Simulation summary

A neutral N monovacancy (VN) (site 1 of 4) in alpha-Si₃N₄ [P31c] (periodic cell with 28 atoms) was studied in PBE, where its calculated widest gap near the Fermi level equals 1.451 eV and its calculated gap between filled and empty levels equals 0.450 eV. When undoped Si3N4 (P31c) is measured, the optical gap is 5.6 eV (powder, diffuse reflectance edge).
InN (biaxially strained by -1.5% in the (0001) plane) was studied in PBE, where its calculated widest gap near the Fermi level equals 0.217 eV and its calculated gap between filled and empty levels equals 0.000 eV. Experimentally, unstrained InN (P63mc) has a band gap of 0.7 eV (300 K, direct).
cubic perovskite CsCdBr₃ was studied in HSE06, where its calculated widest gap near the Fermi level equals 1.911 eV and its calculated gap between filled and empty levels equals 1.911 eV. Experimentally, CsCdBr3 (P63/mmc) has an optical gap of 4.1 eV (experimental value quoted from earlier work).
Si substituting for Al (SiAl) in trigonal AlBN₂ [P3m1] (sublattice concentration 1/9) was studied in WC, where its calculated widest gap near the Fermi level equals 3.763 eV and its calculated gap between filled and empty levels equals 0.000 eV.
A neutral O monovacancy (VO) (site 3 of 3) in θ-Al₂O₃ [C2/m] (periodic cell with 30 atoms) was studied in PBE, where its calculated widest gap near the Fermi level equals 3.588 eV and its calculated gap between filled and empty levels equals 3.588 eV. Experiment gives undoped Al2O3 (θ, C2/m) a band gap of 7.4 eV.
Within PBE+D3(BJ), a neutral H interstitial in In3GaSe3S [P3m1] (32-atom cell) (remark: doubtful) is found to have a calculated widest gap near the Fermi level of 0.413 eV.
Sn substituting for Sc (SnSc) (site 2 of 2) in rhombohedral Sc₂InAlO₆ [R3] (sublattice concentration 1/8) was studied in HSEsol, where its calculated widest gap near the Fermi level equals 3.365 eV, its calculated gap between filled and empty levels equals 0.759 eV, its net spin moment of the cell equals 1 μB and its largest spin moment on one atom equals 0.158 μB.
Si substituting for Al (site 2 of 4) in InAl4As4Sb [Imm2] (1 in 12) was studied in LDA, where its calculated widest gap near the Fermi level equals 0.664 eV and its calculated gap between filled and empty levels equals 0.000 eV.
Within HSE06, trigonal Al₄Se₃S [P3m1] is found to have a calculated widest gap near the Fermi level of 1.932 eV and a calculated gap between filled and empty levels of 1.932 eV.
Within PBEsol, tetragonal InAlSb₂ [I4̄2d] is found to have a calculated widest gap near the Fermi level of 0.543 eV and a calculated gap between filled and empty levels of 0.543 eV.
A neutral N monovacancy (VN) in tetragonal InGaAl₂N₄ [P4̄2m] (periodic cell with 32 atoms) was studied in r2SCAN, where its calculated widest gap near the Fermi level equals 2.662 eV and its calculated gap between filled and empty levels equals 0.000 eV.
tetragonal KMgP [P4/nmm] was studied in HSE06, where its calculated widest gap near the Fermi level equals 2.606 eV and its calculated gap between filled and empty levels equals 2.606 eV.
A neutral N-on-P antisite (NP) in cubic Ga₄PN₃ [P4̄3m] (periodic cell with 64 atoms) was studied in HSE06, where its calculated widest gap near the Fermi level equals 0.945 eV and its calculated gap between filled and empty levels equals 0.945 eV.
Within PBE, a neutral Zr vacancy in HfZr2TiO8 [P-42m] (24-atom cell) is found to have a calculated widest gap near the Fermi level of 3.474 eV and a calculated gap between filled and empty levels of 0.000 eV.
B6N5P [Cm] was studied in GFN1-xTB (tight binding), where its calculated widest gap near the Fermi level equals 3.733 eV and its calculated gap between filled and empty levels equals 3.733 eV.
Within HSEsol, Fe substituting for Zn (FeZn) (site 3 of 4) in trigonal CdZn₂O₃ [P3m1] (sublattice concentration 1/12) (remark: doubtful: the moment doesn't fit the electron count, so bands are partly filled on this k-mesh) is found to have a calculated widest gap near the Fermi level of 1.021 eV, a calculated gap between filled and empty levels of 0.000 eV, a net spin moment of the cell of 4.996 μB and a largest spin moment on one atom of 4.120 μB.
Within HSE06@PBE, orthorhombic SnSiO₄ [C222₁] is found to have a calculated widest gap near the Fermi level of 4.916 eV and a calculated gap between filled and empty levels of 4.916 eV.
Within HSE06, Si substituting for P (SiP) (site 1 of 2) in a sheet of AgP₂BiS₆ (sublattice concentration 1/6) is found to have a calculated widest gap near the Fermi level of 2.222 eV, a calculated gap between filled and empty levels of 0.389 eV and a largest spin moment on one atom of 0.060 μB.
Within HSE06, a sheet of MnSb2F12 is found to have a calculated widest gap near the Fermi level of 4.655 eV, a calculated gap between filled and empty levels of 4.655 eV and a largest spin moment on one atom of 4.651 μB.
Within r2SCAN, neutral H at an interstitial site (Hᵢ) in monoclinic Ba₃P₄ [Cc] (periodic cell with 28 atoms) is found to have a calculated widest gap near the Fermi level of 0.635 eV and a calculated gap between filled and empty levels of 0.000 eV.
tetragonal MgO [I4/mmm] (biaxially strained by +0.8% in the (001) plane) was studied in HSE06, where its calculated widest gap near the Fermi level equals 6.028 eV and its calculated gap between filled and empty levels equals 6.028 eV. In experiments on unstrained MgO (Fm-3m), the band gap is 7.8 eV (direct).
Within MS2, a neutral Al-on-Ga antisite (AlGa) (site 1 of 3) in monoclinic Ga₃AlO₆ [Cm] (periodic cell with 30 atoms) is found to have a calculated widest gap near the Fermi level of 2.786 eV and a calculated gap between filled and empty levels of 2.786 eV. In experiments on Al0.5Ga1.5O3 (alloy, monoclinic beta, C2/m), the band gap is 5.15 eV (film, XPS energy loss onset).
Hf substituting for Zr (HfZr) in orthorhombic ZrO₂ [Ccce] (biaxial ε∥ = +1.5% on (110), doping level 1/8) was studied in optB86b-vdW, where its calculated widest gap near the Fermi level equals 4.054 eV and its calculated gap between filled and empty levels equals 4.054 eV. Measurements on undoped ZrO2 (phase not stated) find a band gap of 5.8 eV (indirect).
Within PBE, rhombohedral PbMgSeTe [R3m] is found to have a calculated widest gap near the Fermi level of 0.559 eV and a calculated gap between filled and empty levels of 0.559 eV.
O substituting for F (OF) in double perovskite Cs₂AgInF₆ [Fm3̄m] (O doping level: 16.7%) was studied in PBEsol, where its calculated widest gap near the Fermi level equals 1.595 eV and its calculated gap between filled and empty levels equals 0.000 eV.
Within r2SCAN, Cd3HgS2Se2 [Pm] is found to have a calculated widest gap near the Fermi level of 0.628 eV and a calculated gap between filled and empty levels of 0.628 eV.
tetragonal Pb₂HfTiO₆ [P4mm] was studied in PBE, where its calculated widest gap near the Fermi level equals 2.487 eV and its calculated gap between filled and empty levels equals 2.487 eV.
Ga substituting for Sn (GaSn) (site 3 of 5) in monoclinic CdSn₅S₆ [Pm] (sublattice concentration 1/10) was studied in LDA, where its calculated widest gap near the Fermi level equals 0.254 eV and its calculated gap between filled and empty levels equals 0.000 eV.
Within PBE, Ir substituting for Os (IrOs) (site 2 of 2) in rhombohedral OsSi [R3] (doped with 6.25% iridium and biaxially strained by +1% in the (111) plane) is found to have a calculated widest gap near the Fermi level of 0.375 eV and a calculated gap between filled and empty levels of 0.000 eV. Experimentally, undoped OsSi (cubic, P213) has a band gap of 0.34 eV.
Within revPBE, Cd substituting for Ga (CdGa) in rhombohedral InGaPAs [R3m] (Cd doping level: 14.3%) is found to have a calculated widest gap near the Fermi level of 0.287 eV and a calculated gap between filled and empty levels of 0.000 eV.
Within r2SCAN, monoclinic Be₃CdO₄ [Pm] is found to have a calculated widest gap near the Fermi level of 2.259 eV and a calculated gap between filled and empty levels of 2.259 eV.
Within LDA, a nanosheet of Sb₄PTe₅ (far configuration) is found to have a calculated widest gap near the Fermi level of 0.698 eV and a calculated gap between filled and empty levels of 0.000 eV.